Computed values

orthorhombic TiWSi4 [#22] | PBEsol+DMFT | computed band gap Eg: 0.00 eV
hexagonal HfTe [#187] | HSE | computed band gap Eg: 0.00 eV
γ-indium monoselenide [#160] | GW (G0W0@r2SCAN) | computed band gap Eg: 1.44 eV; vs experiment: band gap 1.35 eV (layered bulk crystal, polytype not specified, optical transmission)
monoclinic HfMnAu4 [#12] | optPBE-vdW | computed band gap Eg: 0.00 eV
monoclinic Sr2BiNbO6 [#12], on the lattice of Ba2BiNbO6 | DD-RSH-CAM | computed band gap Eg: 3.82 eV
tetragonal ordered Mg0.5Zn0.5Lu [#123], on the lattice of MgLa2Zn | vdW-DF2 | computed band gap Eg: 0.00 eV
orthorhombic K2Pt3Se4 [#69] | RS-DDH | computed band gap Eg: 1.92 eV
orthorhombic MgCdSSe [#25] | HSE | computed band gap Eg: 2.63 eV
tetragonal In2GaN3 [#119] | HSE | computed band gap Eg: 1.01 eV
TaMo6 [R-3m], -2% biaxial strain in the (0001) plane | GGA-PBEsol | computed band gap Eg: 0.00 eV
orthorhombic bismuth antimonate (BiSbO4) [#36] | AM05 | computed band gap Eg: 2.20 eV
zinc-blende gallium antimonide, +0.8% biaxial strain in the (111) plane | SCAN0 | computed band gap Eg: 1.25 eV; vs experiment: unstrained GaSb (ZnS type, F-43m): band gap 0.7 eV (298 K)